First-principles data

[PET-OMat-S (machine-learned potential)] orthorhombic CuPSe in Pnma, no. 62: cell volume per atom = 19.8 Å³/atom
[r2SCAN+D3(BJ)-ATM] Ac2SiBr2 in P-3m1: cell volume per atom = 36.6 Å³/atom
[PBEsol] hexagonal NSc2 in P63mc, no. 186: cell volume per atom = 15.7 Å³/atom
[PBEsol] Zr4C2O in C2/m: cell volume per atom = 14.1 Å³/atom
[PBEsol] orthorhombic Cu3GaTaTi in Amm2, no. 38 (remark: doubtful: it relaxed to a cell whose proportions differ from the given one's by over 8%): cell volume per atom = 13.9 Å³/atom
[PET-OMat-S (machine-learned potential)] PtNi5Al6 in Cmmm: cell volume per atom = 12.5 Å³/atom
[GAM] monoclinic BrClCsHgI in P21/m, no. 11: cell volume per atom = 46.9 Å³/atom
[r2SCAN] half-Heusler MnPtSn in F-43m, no. 216: cell volume per atom = 19.9 Å³/atom; vs expt.: volume = 20.48 Å³/atom (diffraction)
[SevenNet-0 (machine-learned potential)] rhombohedral O3PSc in R3m, no. 160: cell volume per atom = 14.5 Å³/atom
[r2SCAN] triclinic As6GeMg4P2Si3 in P1, no. 1: cell volume per atom = 23.0 Å³/atom
[PBEsol] PdAuAl4 in P4/mmm: cell volume per atom = 17.5 Å³/atom
[r2SCAN] tetragonal CaIn2Pd4 in I4/mcm, no. 140: cell volume per atom = 19.7 Å³/atom
[r2SCAN] tetragonal Rh4Ti3V in I4/mmm, no. 139: cell volume per atom = 14.6 Å³/atom
[r2SCAN] orthorhombic Co2MnNi2Pt4 in Immm, no. 71: cell volume per atom = 13.3 Å³/atom
[r2SCAN] tetragonal AuCuIn6Pd8 in I4/mmm, no. 139: cell volume per atom = 16.8 Å³/atom
[HSE06] rhombohedral CsF3In in R-3, no. 148: cell volume per atom = 21.4 Å³/atom
[PBEsol] rhombohedral CoFe2Mn2 in R3m, no. 160: cell volume per atom = 10.1 Å³/atom
[MACE-MPA-0 (machine-learned potential)] tetragonal LaSi4Sr in I-4m2, no. 119: cell volume per atom = 22.0 Å³/atom
[r2SCAN] monoclinic Ca2NSbZn in P21/m, no. 11: cell volume per atom = 21.8 Å³/atom
[PBEsol] Cd5SSe4 in I-4: cell volume per atom = 27.4 Å³/atom
[HSE06] Mg2Sn2GeO8 in C2/m: cell volume per atom = 11.7 Å³/atom
[r2SCAN] Ru3OsTe4Se4 in C2/m: cell volume per atom = 21.0 Å³/atom
[PET-OMat-S+D3(BJ) (machine-learned potential)] CaBiSe2Br in C2/m: cell volume per atom = 29.3 Å³/atom
[r2SCAN] monoclinic AlCu3In4Ni2 in Cm, no. 8: cell volume per atom = 15.9 Å³/atom